Simulation summary

Experiment gives unstrained CuGaO2 (Pna21) a band gap of 1.47 eV (powder, diffuse reflectance absorption edge). mBJ predicts that delafossite CuGaO2 (R-3m) (+0.8% uniaxial strain along [0001]) has a calculated minimum direct energy gap of 2.530 eV.
LDA (VWN) gives trigonal Ca2SrF6 (P-31m, #162) (+0.8% equibiaxial strain in (0001)) a calculated minimum direct energy gap of 6.327 eV.